Simulation summary

Calculations on a neutral Cd interstitial in Cd8S7Se (space group Pmm2) (32-atom cell) with CAM-B3LYP yield a calculated HOMO-LUMO energy gap ΔE$_{HL}$ of 2.392 eV.
With HSE06, we obtain for Cs$_{2}$TlCl$_{5}$ (space group No. 107) a calculated band gap E$_{g}$ of 3.62 eV.
Calculations on ZrNbAlC (space group No. 187) with r2SCAN+rVV10 yield a volume of 15.7 Å^3/atom.
With r2SCAN, we obtain for CsK$_{2}$Br$_{3}$ (space group No. 139) a lattice constant a of 4.900 angstrom, a c of 20.54 angstrom, a density of 3.035 g/cc, an average nearest-neighbor distance of 3.324 angstrom and an average nearest-neighbor distance around Br (CN = 6) of 3.452 angstrom.
Experiment gives bulk NbSn2 (Fddd) a band gap of 0 eV (a metal, no gap). With HSE06, we obtain for the (100) surface of NbSn2 (space group I4/mmm) (9.1 Å film) a calculated band gap E$_{g}$ of 0.00 eV.
Calculations on a MoPt$_{5}$(010) slab (space group No. 65) (t$_{film}$ = 11.8 Å) with TM yield a vacuum work function of 5.20 eV.
Calculations on Rh$_{4}$Cu$_{2}$Ag$_{3}$ (space group No. 71) with SOGGA yield a DOS near E$_{F}$ (about ±0.4 eV) of 1.233 states/eV per atom.
Calculations on NaTl$_{2}$MnCl$_{6}$ (space group No. 87) with r2SCAN+rVV10 yield a largest atomic spin magnetic moment of 3.717 Bohr magnetons.
With HSE06+D3, we obtain for a 2D sheet of NbSe$_{2}$Cl$_{2}$ (space group No. 2) (2 ML) a cleaving energy of 0.21 J/m2.
With PBEsol, we obtain for a neutral missing Al atom (site 1 of 5) in ZnGa$_{3}$Al$_{12}$ (space group No. 123) (32-atom cell, chemical potentials of the pure elements) (remark: doubtful) a formation energy E$_{f}$ of 0.38 eV.
With PBEsol, we obtain for a CsNaSb(100) slab (space group No. 139) (t$_{film}$ = 10.9 Å) a surface energy of 0.30 J/m2.
Calculations on a Rb$_{4}$GaI$_{5}$(100) slab (space group No. 79) (t$_{film}$ = 11.2 Å) with r2SCAN yield a VBM depth below vacuum of 5.15 eV.
With PBEsol, we obtain for the (100) surface of GaI2 (space group C2) (20.6 Å film) a surface energy of 0.07 J/m2.
Calculations on a neutral Zr-on-Hf antisite in HfZr$_{2}$ (space group No. 191) (supercell of 36 atoms, under zirconium-rich conditions) with optB88-vdW yield a formation energy E$_{f}$ of 0.00 eV.
Calculations on the neutral Bi self-interstitial in Sr$_{2}$AuBiO$_{6}$ (space group No. 12) (50-atom cell, chemical potentials of the pure elements) with r2SCAN+D3(BJ)-ATM yield a formation energy E$_{f}$ of 2.02 eV.
Calculations on K$_{2}$NaGaH$_{6}$ (space group No. 225) with BLYP (remark: doubtful: it includes the strain energy of another functional's geometry) yield an energy of mixing ΔE$_{mix}$ (reference states: K$_{3}$GaH$_{6}$ and Na$_{3}$GaH$_{6}$, both in space group Fm$\bar{3}$m) of -63.17 meV per atom.